Pu2C3-type La2C3: calculated and measured properties

Band gap: calculated: r²SCAN+rVV10 0.00 eV; PBEsol 0.00 eV; LAK 0.00 eV; LDA 0.00 eV; SCAN 0.00 eV; r2SCAN 0.00 eV; PBE 0.00 eV | lab: 0 eV (a metal, no gap)
Volume: calculated: PBE 17.17 Å³/atom; MACE-MPA-0 (machine-learned potential) 17.24 Å³/atom; PBEsol 16.46 Å³/atom; r²SCAN+rVV10 17.04 Å³/atom; PET-MAD-S 1.6 (machine-learned potential) 17.01 Å³/atom; PET-OMat-S (machine-learned potential) 17.01 Å³/atom; r2SCAN 17.24 Å³/atom | lab: 17.14 Å³/atom (diffraction)
Lattice constant a: calculated: r2SCAN 8.828 Å; PBE 8.822 Å | lab: 8.82 Å (Pu2C3 type); 8.803 Å (powder, prepared from LaC1.52 feed, XRD Rietveld refinement); 8.815 Å (laboratory powder X-ray diffraction); 8.818 Å (Pu2C3 type)
Density: calculated: r²SCAN+rVV10 6.12 g/cm³; PBE 6.072 g/cm³; r2SCAN 6.04 g/cm³ | lab: 6.079 g/cm³ (X-ray density)